We ran PBE+D4 on Sr2ZnN2 [I4/mmm, No. 139] (external pressure of 5 GPa) and found that its atomic volume is 18.0 Å3/atom. As measured, Sr2ZnN2 (I4/mmm) at ambient pressure has a volume of 19.24 Å³/atom (diffraction).
When fcc Ir [Fm-3m, No. 225] (external pressure of 4 GPa) is calculated with PBEsol, the atomic volume is 14.0 Å3/atom. Experimentally, Ir (Fm-3m) at ambient pressure has a volume of 14.15 Å³/atom (diffraction).
We ran GFN1-xTB (tight binding) on Ti [Fm-3m] (+1.6% biaxial strain in the (111) plane) and found that its atomic volume is 18.7 Å3/atom. As measured, unstrained Ti (P63/mmc) has a volume of 17.66 Å³/atom (diffraction).
We ran PET-MAD-S 1.6 (machine-learned potential) on antifluorite Mg2Sn (+1.5% isotropic strain within the (001) plane) and found that its atomic volume is 26.2 Å3/atom. When unstrained Mg2Sn (Fm-3m) is measured, the volume is 25.73 Å³/atom (diffraction).
When cubic BAs [F-43m, No. 216] (-1.5% isotropic strain within the (001) plane) is calculated with r2SCAN, the atomic volume is 13.4 Å3/atom. Experiment gives unstrained BAs (F-43m) a volume of 13.63 Å³/atom (diffraction).
We ran PBE on Ca2BeN2 [I4/mmm, No. 139] and found that its atomic volume is 14.7 Å3/atom.
When perovskite KVF3 [Pm-3m, No. 221] is calculated with PBEsol (remark: not the ground state), the atomic volume is 14.0 Å3/atom. In the lab, it shows a volume of 14.10 Å³/atom (diffraction).
We ran PBEsol on Al3P2As [I-4m2, No. 119] and found that its atomic volume is 21.3 Å3/atom.